Simulation summary

NiAs-type MoN (P63/mmc) (+2% uniaxial strain along [1-100], other dimensions held) was studied in DFT-LDA, where its mean nearest-neighbour distance equals 2.160 angstrom, its smallest first-neighbour distance of nitrogen equals 2.160 angstrom and its longest N–neighbour distance in the first coordination sphere equals 2.165 angstrom.

Within r²SCAN, B2NAs (Pm, No. 6) is found to have a mean atomic volume of 10.2 A^3/atom.

Within r²SCAN, cubic HgF2 is found to have a frequency of the lowest Γ-point optical mode (negative values denote imaginary frequencies) of 191.6 cm^-1, an average ε∞ of 3.398, a directionally averaged long-wavelength refractive index of 1.843 and a refractive index difference ne − no of 0.000.

Within r²SCAN, HfZr2TiO8 (I-42m, No. 121) ((110)-plane biaxial strain: -3%) is found to have a frequency of the lowest Γ-point optical mode (negative values denote imaginary frequencies) of 69.12 cm^-1.

Sn3SSe2 (Immm, No. 71) (in the Ge3SSe2 lattice) was studied in HSE, where its calculated band-gap energy equals 0.00 eV.

Within GGA-PBEsol, hexagonal MnSb (ferromagnetic (0001) planes stacked antiferromagnetically) (remark: doubtful: it includes the strain energy of another functional's geometry) is found to have an energy referenced to the solution from a ferromagnetic initial guess of 103.9 meV per Mn atom.

Ta3WSi8 (Immm, No. 71) was studied in MACE-MPA-0 (machine-learned potential), where its enthalpy of formation equals -0.39 eV/atom.

Within PET-OMAD-S (machine-learned potential), K4PbTe3 (I4/mcm) is found to have a Hill shear modulus of 7.71 GPa, a Young's modulus (Voigt–Reuss–Hill average) of 20.28 GPa, an elastic stiffness coefficient c11 of 32.65 GPa, an elastic stiffness coefficient c12 of 12.96 GPa, an elastic stiffness coefficient c13 of 13.86 GPa and an elastic stiffness coefficient c33 of 21.74 GPa.

In2Ga3N5 (R3m, No. 160) (+3% [1-100]/[11-20] shear strain) was studied in r²SCAN, where its energy difference ΔE with respect to the unstrained lattice equals 3.325 meV per atom and its shearing stress (τ) equals 2.697 GPa.

Within GGA-PBEsol, L12 Fe3Pd (ferromagnetic (111) planes stacked antiferromagnetically) is found to have a mean atomic volume of 11.8 A^3/atom. Experiment gives Fe3Pd (Pm-3m) a volume of 13.91 Å³/atom (diffraction).

TaP (P-6m2, No. 187) was studied in PW91 (remark: without LO-TO splitting), where its maximum zone-center phonon frequency (no LO-TO splitting) equals 358 cm^-1. In experiments on TaP (I41md), the highest zone-centre phonon is 411 cm⁻¹ (single crystal, Raman at room temperature).

TaNb2VO10 (Pm, No. 6) (under 6 GPa) was studied in r²SCAN (remark: doubtful), where its CBM effective mass equals 1.36 m_e.